Simulation summary

KAg$_3$Se$_2$ in No. 12 by HSE03 → computed E$_g$ 0.61 eV [lab value: optical gap 1.0 eV (roughly, an indirect gap, at an unstated temperature, by UV–vis spectroscopy)]
HfMo$_2$Si$_6$ in No. 21, (001) surface, 19.5 Å thick film by DFT-r2SCAN → computed E$_g$ 0.00 eV